Calculated properties

tetragonal Pb₂SeS (P4/mmm), (110) surface, 12.2 Å slab by PBE0@PBE -> ionization potential (IP) 5.2 eV
GaAl₂As₃, film, in (010) orientation,, ~12 Å slab cut parallel to {110} of the cubic parent structure, with Sb occupying the outermost As sites by revPBE -> ionization potential (IP) 4.5 eV
trigonal calcium nitride hydride (P3̄m1), (101̄0) surface, 15.0 Å slab by LDA -> ionization potential (IP) 2.2 eV
Si2CGe (P3m1), (11-20) surface, 7.0 Å film by RPBE -> ionization potential (IP) 4.5 eV
InGa₂Al₃Te₆, zinc incorporated on the gallium sublattice in a sheet, 1 out of 6 by r2SCAN (remark: doubtful) -> ionization potential (IP) 5.1 eV
monoclinic In₂TeSe (C2/m), two-dimensional structure, 2 layers thick by r2SCAN+D3(BJ) -> ionization potential (IP) 5.3 eV
monoclinic Ge₂BiSb₃Te₈ (Pm), two-dimensional structure, layer count 1 by LDA (remark: doubtful) -> ionization potential (IP) 5.4 eV
AlGa2As3 (P3m1), (11-20) surface, 10.0 Å film by HSE06@PBE -> ionization potential (IP) 5.5 eV
orthorhombic bismuth(III) selenide (Pnma), (010) surface, 4.1 Å slab by HSE06@PBE -> ionization potential (IP) 6.0 eV
MoTe₄Br, two-dimensional structure by HSE06@PBE -> ionization potential (IP) 5.3 eV
HgZn2Se3 (Imm2), (100) surface, 4.1 Å film by HSE06@PBE -> ionization potential (IP) 6.2 eV
orthorhombic aluminium oxychloride (Pmmn), two-dimensional structure, layer count 1 by LDA -> ionization potential (IP) 8.0 eV
rhombohedral In₂AsSb (R3m), (112̄0) surface, 6.7 Å slab by PBE+D3(BJ) -> ionization potential (IP) 4.7 eV
cubic CsKSe (F4̄3m), (110) surface, 8.5 Å slab by revTPSS -> ionization potential (IP) 3.4 eV
Bi3Sb3Se4Te5, sheet by r2SCAN+rVV10 (remark: doubtful) -> ionization potential (IP) 5.3 eV
WS2, sheet by PBEsol -> ionization potential (IP) 5.7 eV
β-Ge3N4 (P63/m), (0001) surface, 6.2 Å film by PBEsol -> ionization potential (IP) 6.3 eV
hexagonal lanthana, (0001) surface, 18.6 Å slab by PBEsol0 -> ionization potential (IP) 6.9 eV
orthorhombic MgZnO₂ (Pmc2₁), (010) surface, 5.6 Å slab by optB86b-vdW -> ionization potential (IP) 5.6 eV
zincblende copper iodide, (110) surface, 19.0 Å slab by PBEsol -> ionization potential (IP) 4.6 eV; vs measured: CuI (F-43m): ionisation energy = 5.2 eV
monoclinic GeSiP₂ (Cm), two-dimensional structure, 2 layers thick by PBE+D3(BJ) -> ionization potential (IP) 5.1 eV
monoclinic InGaAl₂Sb₄ (Cm), (010) surface, 6.6 Å slab by LAK -> ionization potential (IP) 4.9 eV
zincblende zinc sulphide (F4̄3m), (110) surface, 17.0 Å slab by LDA -> ionization potential (IP) 6.1 eV; vs measured: ionisation energy = 7.5 eV ((110) face, photoemission)
baddeleyite-type hafnia, (001) surface, 5.2 Å slab by r2SCAN+D3(BJ) -> ionization potential (IP) 7.4 eV
Bi2Te3, sheet by PBE+D3(BJ) -> ionization potential (IP) 5.4 eV
rocksalt strontia (Fm3̄m), (001) surface, 7.8 Å slab by PBE -> ionization potential (IP) 3.6 eV
monoclinic Y₂Sc₃AlN₆ (C2/m), (010) surface, 9.7 Å slab by rVV10 -> ionization potential (IP) 3.1 eV
trigonal CaCd₂As₂ (P3̄m1), (112̄0) surface, 6.7 Å slab by HSE06@PBE -> ionization potential (IP) 4.7 eV
monoclinic Mo₂S₃Se (Cm), two-dimensional structure, 4 layers thick by PBE+D3(BJ) (remark: doubtful) -> ionization potential (IP) 5.7 eV
AlSb (F-43m), (110) surface, 15.2 Å film by LDA -> ionization potential (IP) 5.0 eV; vs measured: ionisation energy = 5.22 eV (single crystal, (110) face, 2e+17 carriers per cm³, 300 K, p-type, photoemission threshold)
monoclinic HfZrS₂Se₂ (Cm), two-dimensional structure, layer count 1 by r2SCAN (remark: doubtful) -> ionization potential (IP) 6.0 eV
MgCdZn3S5 (R3m), (11-20) surface, 7.7 Å film by LDA -> ionization potential (IP) 6.3 eV